DFT results

Sb (antimony) (P4/mmm) / DFT (PBEsol) / DOS near E_F (about ±0.4 eV): 0.508 states/eV per atom / maximum phonon frequency at Γ (simulation cell): 90.30 cm⁻¹
KF (potassium fluoride) (Fm-3m) / DFT (PBE) / V/N: 19.9 Å³/atom [experiment: volume 19.11 Å³/atom (diffraction)]